Calculations on a (100)-oriented Cs2HgSnTe4 surface (#121) (9.0 Å film) with HSE yield an electron affinity of 3.56 eV.

With r²SCAN, we obtain for a neutral missing Mn atom (v_Mn) in Hf3MnN (#63) (30-atom cell, from the pure elements) (remark: doubtful: a missing or small moment may come from starting with too little spin, or none) a formation energy of 0.86 eV.

With HSE, we obtain for a (100)-oriented SnGe surface (#4) (12.6 Å film, hydrogen-capped) an ionization energy of 5.03 eV.

Calculations on the neutral Ta self-interstitial (Ta_i) in TaMoSSe3 (#156) (48-atom cell) with PBEsol+DMFT yield a largest lasting moment of a d shell in the paramagnet of 0.439 μB and a largest instantaneous moment of a d shell of 1.824 μB.

With MACE-MPA-0 (machine-learned potential), we obtain for MoIr3Al2 (#123) a volume of 14.1 Å³ per atom.

Calculations on I replacing Te (I_Te) (site 2 of 4) in Sb6S2Te7 (#12) (1 in 21) with r²SCAN (remark: doubtful: the cells may differ in a second way, such as a distortion that only some of them made, so their differences needn't come from the stated change) yield a substitution energy of -0.03 eV.

With HSE, we obtain for chalcopyrite MgSiAs2 (I-42d) a calculated widest gap near the Fermi level of 1.815 eV and a calculated gap between filled and empty levels of 1.815 eV. In experiments on MgSiAs2 (I-42d), the optical gap is 1.83 eV (at an unstated temperature).

Calculations on In replacing Zr (In_Zr) (site 1 of 2) in HfZr2TiSe8 (#156) (1 in 8) with r2SCAN+rVV10 yield a substitution energy of 3.99 eV.

Calculations on the (110) surface of Ca2Cr3O8 (C2/m) (10.2 Å film) with GGA-PBEsol yield a work function of 4.10 eV.

Calculations on Sb substituting for Po in La2PoH4 (R-3m) (1 in 4) with r²SCAN yield a lattice constant a of 4.111 Å, a lattice constant c of 24.62 Å, a mean distance from the doped site to its 14 nearest neighbours of 3.420 Å and a change in volume per atom of -0.620 %.

With GAM, we obtain for Hf2TiNi2 (C2/m) a density of states within about 0.4 eV of the Fermi level of 1.162 states/eV per atom.

Calculations on Li3Bi (#63) with vdW-DF2 yield a calculated band gap of 0.66 eV. As measured, Li3Bi (Fm-3m) has a band gap of 0.7 eV (thermal gap).

Calculations on a (10-10)-oriented NiCu2 surface (#164) (10.8 Å film) with HSE yield a density of states within about 0.2 eV of the Fermi level of 0.389 states/eV per atom.

Calculations on Mg2HgZnS4 (#156) with r2SCAN+SOC yield a calculated smallest direct gap of 1.541 eV.

With r2SCAN+D3(BJ), we obtain for AuHS (#39) a volume of 17.9 Å³ per atom.

Calculations on a (11-20)-oriented Hf10Ga6N surface (#162) (7.9 Å film) with GGA-PBEsol yield a density of states within about 0.2 eV of the Fermi level of 0.886 states/eV per atom.